{"compound": "trigonal S2 Se1 Te3 Zn6", "space_group": "P31m, No. 157", "method": "PBE", "calculated band gap [eV]": 0.4}
{"compound": "TiSn2Se6", "space_group": "R-3", "system": "-1.5% biaxial strain in the (0001) plane, other dimensions held", "method": "LDA", "calculated band gap [eV]": 0.0}
{"compound": "hexagonal Pt6 Si2 Sn1", "space_group": "P-62m, No. 189", "method": "optB88-vdW", "calculated band gap [eV]": 0.0}
{"compound": "Si2GeSn", "space_group": "Pm", "system": "+4.5% biaxial strain in the (010) plane", "method": "WC", "calculated band gap [eV]": 0.0}
{"compound": "tetragonal O2 Sn1 Zn1", "space_group": "P4/nmm, No. 129", "method": "mBJ", "calculated band gap [eV]": 0.7}
{"compound": "cubic Ni1 Si1 Ta1", "space_group": "F-43m, No. 216", "method": "optB88-vdW", "calculated band gap [eV]": 0.0}
{"compound": "hexagonal Hf2 N2 S1", "space_group": "P6₃/mmc, No. 194", "system": "-4.5% biaxial strain in the (0001) plane", "method": "HSE06@PBE", "calculated band gap [eV]": 2.0}
{"compound": "Li6S2HI", "space_group": "C2", "system": "+1.5% biaxial strain in the (001) plane", "method": "HSE06@PBE", "calculated band gap [eV]": 4.1}
{"compound": "orthorhombic Ba1 O7 Ti2 Zr1", "space_group": "Imma, No. 74", "method": "LAK", "calculated band gap [eV]": 3.0}
{"compound": "orthorhombic Al8 Cu1 Ir2 Pt1", "space_group": "C222, No. 21", "system": "-1.2% uniaxial strain along [001]", "method": "RPBE", "calculated band gap [eV]": 0.0}
{"compound": "orthorhombic Ca1 O6 Sr1 Ti2", "space_group": "Cmmm, No. 65", "system": "+1% biaxial strain in the (001) plane", "method": "RPBE+U", "calculated band gap [eV]": 2.3}
{"compound": "Al6P5As", "space_group": "R3", "method": "HSE06@PBE", "calculated band gap [eV]": 2.6}
{"compound": "TiNi2Zn", "space_group": "Fm-3m", "method": "r2SCAN", "calculated band gap [eV]": 0.0}
{"compound": "O1 Zn1", "system": "-0.5% uniaxial strain along [0001]", "method": "HSE06@PBE", "calculated band gap [eV]": 2.5, "lab value": "unstrained O1 Zn1 (P63mc): band gap 3.4 eV (298 K)"}
{"compound": "NbW3S8", "system": "sheet, +2.4% uniaxial strain along a shortest lattice vector", "method": "r2SCAN", "calculated band gap [eV]": 0.0}
{"compound": "TiHf2O6", "space_group": "C222", "system": "+3.6% shear strain between [100] and [010]", "method": "HSEsol", "calculated band gap [eV]": 6.0}
{"compound": "rhombohedral ordered Sc₀.₅Ga₀.₅N", "space_group": "R-3m, No. 166", "system": "+0.5% biaxial strain in the (0001) plane", "method": "GLLB-SC", "calculated band gap [eV]": 3.2}
{"compound": "rhombohedral ordered Ge₀.₇Si₀.₃", "space_group": "R3m, No. 160", "system": "+1.6% biaxial strain in the (10-10) plane", "method": "PBEsol", "calculated band gap [eV]": 0.0}
{"compound": "Ti4AlN3", "space_group": "P63/mmc", "system": "+2% biaxial strain in the (0001) plane", "method": "PBE", "calculated band gap [eV]": 0.0, "lab value": "unstrained Ti4AlN3 (P63/mmc): band gap 0 eV (a metal, no gap)"}
{"compound": "monoclinic In1 S1", "space_group": "C2/m, No. 12", "system": "on the lattice of InSe", "method": "HSE06@PBE", "calculated band gap [eV]": 1.7, "lab value": "unstrained In1 S1 (orthorhombic, Pnnm): band gap 2.11 eV (single crystal, 10 K, optical absorption)"}
{"compound": "HfZrO4", "space_group": "P-4m2", "system": "at 3 GPa", "method": "PBEsol", "calculated band gap [eV]": 4.3}
{"compound": "NiAs-type PtSn", "space_group": "P63/mmc", "system": "-2% uniaxial strain along [11-20]", "method": "WC", "calculated band gap [eV]": 0.0, "lab value": "unstrained PtSn (B8_1, P63/mmc): band gap 0 eV (a metal, no gap)"}
{"compound": "tetragonal Al1 O6 Sr2 Ta1", "space_group": "P4/mmm, No. 123", "system": "+1.5% biaxial strain in the (110) plane", "method": "HSE06@PBE", "calculated band gap [eV]": 3.0}
{"compound": "cubic Pb1 Se1", "space_group": "Fm-3m, No. 225", "system": "on the lattice of PbS", "method": "MS2", "calculated band gap [eV]": 0.0, "lab value": "unstrained Pb1 Se1 (halite, Fm-3m): band gap 0.27 eV"}
{"compound": "orthorhombic K2 O3 Si1", "space_group": "Cmc2₁, No. 36", "method": "PBEsol", "calculated band gap [eV]": 3.9}
{"compound": "rhombohedral Ga1 In2 Lu1 O6", "space_group": "R3, No. 146", "system": "on the lattice of ScIn2GaO6", "method": "LDA", "calculated band gap [eV]": 2.5}
{"compound": "trigonal Ge2 Sb2 Se5", "space_group": "P-3m1, No. 164", "method": "HSE06", "calculated band gap [eV]": 0.4}
{"compound": "h-BN", "space_group": "P6₃/mmc, No. 194", "system": "-2.4% uniaxial strain along [11-20]", "method": "HSE06@PBE", "calculated band gap [eV]": 4.8, "lab value": "unstrained BN (hexagonal, P63/mmc): band gap 6.4 eV (approximate)"}
{"compound": "tetragonal ordered BaSe₀.₅S₀.₅", "space_group": "P4/mmm, No. 123", "system": "+1.2% biaxial strain in the (001) plane", "method": "PBEsol", "calculated band gap [eV]": 1.9}
{"compound": "trigonal Al2 In1 N4 Sc1", "space_group": "P3m1, No. 156", "method": "HSE06", "calculated band gap [eV]": 2.7}
{"compound": "cubic Bi1 Hf1 Li1 O6 Zr1", "space_group": "F-43m, No. 216", "system": "at 9 GPa", "method": "HSE06", "calculated band gap [eV]": 2.3}
{"compound": "ThCr2Si2-type Co₂TlS₂", "method": "PBEsol", "calculated band gap [eV]": 0.0}